formula & space group & method & result & observed \\
\hline
NiPd$_2$Co & #123 & DFT (PBEsol) & mass density 10.83 g/cc; mean nearest-neighbor separation 2.597 Å; lattice constant a 3.759 Å; c-axis lattice parameter 3.585 Å; mean distance between the palladium site and the 12 closest atoms 2.618 Å & - \\
villiaumite (sodium fluoride) & - & DFT (PBEsol) & mass density 2.782 g/cc; mean nearest-neighbor separation 2.323 Å; lattice constant a 4.646 Å; mean distance between the fluorine site and the 6 closest atoms 2.323 Å & density 2.78 g/cm³ (villiaumite), a = 4.62 Å (298 K) \\
As$_4$Te$_5$ & #11 & rVV10 & mass density 5.148 g/cc; mean nearest-neighbor separation 2.648 Å; lattice constant a 8.065 Å; length of lattice vector b 8.651 Å; c-axis lattice parameter 8.843 Å; angle β between the conventional lattice vectors a and c 101.3 ° & - \\
Be$_7$CdS$_5$Se$_3$ & #156 & DFT (r2SCAN) & mass density 3.569 g/cc; mean nearest-neighbor separation 2.161 Å; lattice constant a 3.590 Å; c-axis lattice parameter 23.87 Å; mean distance between the beryllium site and the 4 closest atoms 2.183 Å & - \\
HgAgPSe$_4$ & #7 & DFT (r2SCAN) & mass density 6.102 g/cc; mean nearest-neighbor separation 2.351 Å; lattice constant a 6.578 Å; length of lattice vector b 6.748 Å; c-axis lattice parameter 10.28 Å; angle β between the conventional lattice vectors a and c 128.6 ° & - \\
BiCaTe$_3$ & #12 & DFT (r2SCAN) & mass density 5.084 g/cc; mean nearest-neighbor separation 3.029 Å; lattice constant a 17.88 Å; length of lattice vector b 5.206 Å; c-axis lattice parameter 9.795 Å; angle β between the conventional lattice vectors a and c 115.1 ° & - \\
Cu$_4$InY$_3$O$_8$ & #166 & DFT (r2SCAN) & mass density 5.289 g/cc; mean nearest-neighbor separation 1.927 Å; lattice constant a 6.965 Å; c-axis lattice parameter 17.12 Å; Y–neighbour distance averaged over the 6 closest atoms 2.278 Å; In–neighbour distance averaged over the 6 closest atoms 2.214 Å & - \\
AlIn$_3$N$_3$Sb & #8 & DFT (r2SCAN) & mass density 6.280 g/cc; mean nearest-neighbor separation 2.105 Å; lattice constant a 7.640 Å; length of lattice vector b 7.441 Å; c-axis lattice parameter 6.117 Å; angle β between the conventional lattice vectors a and c 125.5 ° & - \\